Computed values

We ran r2SCAN+rVV10 on monoclinic ordered FeI2.5Br0.5 [Cm] and found that its calculated energy band gap is 0.54 eV.
We ran revPBE0 on orthorhombic BaAg2SiO3Se [Cmm2] (+2% biaxial strain in the (100) plane) and found that its calculated energy band gap is 1.92 eV.
We ran BEEF-vdW on tetragonal CaCoSn2 [P4/nmm] (at 6 GPa) and found that its calculated energy band gap is 0.00 eV.
We ran DFT-LDA on monoclinic C4H2N4S4 [C2/c] and found that its calculated energy band gap is 2.94 eV.
We ran r2SCAN meta-GGA on In2Pb [Fm-3m] and found that its calculated energy band gap is 0.00 eV.
We ran HISS on hexagonal Ti3GaN2 [P63/mmc] (at 2.5 GPa) and found that its calculated energy band gap is 0.00 eV.
When triclinic C24H56BiI9N4 [P-1] is calculated with DFT (PBEsol), the calculated energy band gap is 2.10 eV. Experiment gives C24H56BiI9N4 (P-1) an optical gap of 1.58 eV (absorption onset).
We ran HSE06+D3(BJ) on C8H6Se2 [P21/c] and found that its calculated energy band gap is 3.16 eV.
We ran DFT-LDA on tetragonal MgTiRh4Zn2 [P4/mmm] (+3.6% shear strain between [100] and [001]) and found that its calculated energy band gap is 0.00 eV.
We ran HSE03 on hexagonal W3GaC2 [P63/mmc] and found that its calculated energy band gap is 0.00 eV.
When Sn4Ge4SeSTe6 [P-1] is calculated with PBE0, the calculated energy band gap is 0.97 eV.
When monoclinic PdPtCu2O4 [P2/m] (-1% uniaxial strain along [001]) is calculated with DFT (PBEsol), the calculated energy band gap is 0.00 eV.
We ran MGGAC on CsCl-type ScRh and found that its calculated energy band gap is 0.00 eV. When it is measured, the band gap is 0 eV (CsCl type, a metal, no gap).
We ran HSE06 hybrid DFT on AlIn2Sb3 [Imm2] (-1% uniaxial strain along [100]) and found that its calculated energy band gap is 0.00 eV.
We ran GW (G0W0@r2SCAN) on monoclinic InCu3Se2 [C2/m] and found that its calculated energy band gap is 0.42 eV.
We ran BLYP on Cr3FeS4 [I-42m] (on the lattice of Cu3FeS4) (remark: doubtful) and found that its calculated energy band gap is 0.00 eV.
We ran TASK on monoclinic GeIBr [C2/m] and found that its calculated energy band gap is 2.96 eV.
We ran DFT (PBEsol) on rhombohedral In4Al3N7 [R3m] (on the lattice of Sc4Al3N7) and found that its calculated energy band gap is 1.88 eV.
When tetragonal Ta2NbMo3 [P4/mmm] is calculated with r2SCAN meta-GGA, the calculated energy band gap is 0.00 eV.
When Mg2AsP7 [P1] (-3% uniaxial strain along [001]) is calculated with r2SCAN meta-GGA, the calculated energy band gap is 0.57 eV.
We ran HSE06@PBE on trigonal ordered In0.125Ga0.875Se0.875S0.125 [P3m1] (at 6 GPa) and found that its calculated energy band gap is 1.36 eV.
We ran r2SCAN-L on WCu2Zn [P4/mmm] and found that its calculated energy band gap is 0.00 eV.
We ran HSE06 hybrid DFT on tetragonal BaMnSb [P4/nmm] (remark: not the ground state) and found that its calculated energy band gap is 0.00 eV.
We ran mBEEF on tetragonal ordered Al2Sn0.5Si0.5Te [I-4] and found that its calculated energy band gap is 1.43 eV.
We ran r2SCAN meta-GGA on YbZnSbF [P4/nmm] (on the lattice of EuZnSbF) (remark: 4f levels left out) and found that its calculated energy band gap is 0.38 eV.
We ran DFT (PBEsol) on AgInS2O8 [C2/m] and found that its calculated energy band gap is 2.08 eV.
We ran DFT-LDA on SrTa4O11 [P6322] (at 16 GPa) and found that its calculated energy band gap is 3.76 eV.
We ran r2SCAN meta-GGA on rhombohedral Pt3CuGe6 [R-3m] (+2% uniaxial strain along [0001]) and found that its calculated energy band gap is 0.00 eV.
We ran HSE06 hybrid DFT on orthorhombic BeZn2Te3 [Cmc21] and found that its calculated energy band gap is 2.69 eV.
When trigonal Ca3Nb2TiO9 [P-3m1] is calculated with HSE06 hybrid DFT, the calculated energy band gap is 0.00 eV.
When triclinic C22H12Se4 [P-1] (on the lattice of C22H12S4) is calculated with rev-vdW-DF2, the calculated energy band gap is 1.33 eV.
We ran DFT (PBEsol) on orthorhombic CaMn2C2 [Fddd] (spins ferromagnetic) and found that its calculated energy band gap is 0.00 eV.